DFT results

1. Y₂MnFeO₆ (P2₁/c): r2SCAN (remark: the magnetic order is undecided) largest atomic moment 3.76 μB, magnetisation 0.10 T, size of the spin polarisation at Fermi level 100 %, lead of parallel spins over the best other order -134 meV per magnetic atom
2. KGd₃S₅ (Cmcm): PBE largest atomic moment 6.86 μB, magnetisation 0.00 T, lead of parallel spins over the best other order -6 meV per magnetic atom
3. C14 MgCo₂: r2SCAN largest atomic moment 1.87 μB, magnetisation 0.94 T, size of the spin polarisation at Fermi level 61 %, lead of parallel spins over the best other order 67 meV per magnetic atom
4. Na₂NiTcO₄ (P2/m): r²SCAN+U (remark: the magnetic order is undecided) largest atomic moment 1.69 μB, magnetisation 0.00 T, lead of parallel spins over the best other order -37 meV per magnetic atom
5. UIrSi (Cmcm): r2SCAN largest atomic moment 2.02 μB, magnetisation 0.00 T, size of the spin polarisation at Fermi level 0.0 %, lead of parallel spins over the best other order -58 meV per magnetic atom
6. CrOF (Pca2₁): r²SCAN+U largest atomic moment 2.33 μB, magnetisation 0.00 T, lead of parallel spins over the best other order -4 meV per magnetic atom
7. CrTi₂O₄ (Fd-3m): r2SCAN largest atomic moment 3.20 μB, magnetisation 0.87 T, size of the spin polarisation at Fermi level 72 %, lead of parallel spins over the best other order 18 meV per magnetic atom
8. K₃CrO₄ (I-42m): PBE largest atomic moment 0.71 μB, magnetisation 0.08 T, size of the spin polarisation at Fermi level 100 %, lead of parallel spins over the best other order 2 meV per magnetic atom
9. hexagonal close-packed Ni: r2SCAN largest atomic moment 0.79 μB, magnetisation 0.80 T, size of the spin polarisation at Fermi level 81 %, lead of parallel spins over the best other order 38.8 meV per magnetic atom [expt.: Ni (Fm-3m): ordered moment = 0.6 μB (for Ni, reduced to saturation at 0 K); Ni (fcc, Fm-3m): saturation magnetisation = 0.608 T (bulk)]
10. Cu₃O₄ (C2/m): r2SCAN (remark: the magnetic order is undecided) largest atomic moment 0.25 μB, magnetisation 0.16 T, size of the spin polarisation at Fermi level 55 %, lead of parallel spins over the best other order 0.3 meV per magnetic atom
11. Th2Co15Al2 (R-3m): r2SCAN largest atomic moment 1.79 μB, magnetisation 1.04 T, size of the spin polarisation at Fermi level 45 %, lead of parallel spins over the best other order 150 meV per magnetic atom
12. Na₂FeTiO₄ (P2/m): r2SCAN (remark: the magnetic order is undecided) largest atomic moment 3.53 μB, magnetisation 0.00 T, size of the spin polarisation at Fermi level 0.0 %, lead of parallel spins over the best other order 0.0 meV per magnetic atom